At the HSE06@PBE level, the (110) surface of cubic SrF2 (Fm-3m) (16.3 Å film) shows a VBM depth below vacuum of 8.25 eV. Experiment gives SrF2 (Fm-3m) an ionisation energy of 10.96 eV (printed as work function, Fermi energy plus half the gap). According to r²SCAN, a neutral vacant tin site (Va_Sn) (next to 6 Te) in Sn2GeSeTe2 (P3m1) (24-atom simulation cell) has an average nearest-neighbor outward relaxation at the defect site of -0.036 angstrom and a largest displacement magnitude among host-lattice atoms of 0.390 angstrom. According to PBE, bcc In (111) (6.4 Å thin film) (remark: doubtful: it includes the strain energy of another functional's geometry) has an E_surf of 0.33 J/m². As measured, In (I4/mmm) has a mean surface energy of 0.6 J/m². At the PW91 level, TiMn2Sn (100) (Ama2) (8.8 Å thin film) (remark: doubtful: it includes the strain energy of another functional's geometry) shows an E_surf of 1.33 J/m². At the GFN1-xTB (tight binding) level, a substitutional phosphorus impurity at the silicon site (P_Si) in Ge5Si (Cm) (in-plane biaxial strain of +1.5%, (11-20) orientation (pseudocubic {110}), 1-in-4 substitution) shows a calculated E_gap (HOMO-LUMO) of 0.000 eV. According to CHGNet 0.3.0 (machine-learned potential), ZrNiSn half-Heusler has a volume per atom of 19.5 Å3/atom. As measured, it has a volume of 18.91 Å³/atom (diffraction). According to PBE+D3(BJ), HfSnS4 (C2/m) has an average spacing between neighboring layers of 5.802 angstrom. At the MACE-MPA-0 (machine-learned potential) level, the (001) surface of NiSi (Pmmn) (9.4 Å film) (remark: doubtful) shows an E_surf of 1.89 J/m². According to PBE, Ba2NbRuO6 (Fm-3m) has a DOS near EF (about ±0.4 eV) of 0.304 states/eV per atom, an electron spin polarization in an energy window around EF of -60.89 %, a GH of 85.23 GPa, a modulus of elasticity (Hill average) of 218.2 GPa, a highest zone-center phonon frequency of the computed cell of 715.4 cm^-1 and a maximum local spin moment of 0.602 Bohr magnetons. According to AM05, a neutral vacant manganese site (Va_Mn) in MnO (R-3m) (28-atom simulation cell) has a total magnetic moment per cell of 3 Bohr magnetons and a maximum local spin moment of 3.893 Bohr magnetons. At the PBE level, a substitutional iridium impurity at the platinum site (Ir_Pt) in CoPtNi (P3m1) (substituted fraction x = 1/9) (remark: doubtful) shows a ΔE_sub of 0.17 eV. At the HSE06@PBE level, the (11-20) surface of BaTlSiH (P3m1) (11.3 Å film) shows an E_vac − E_CBM of 3.15 eV.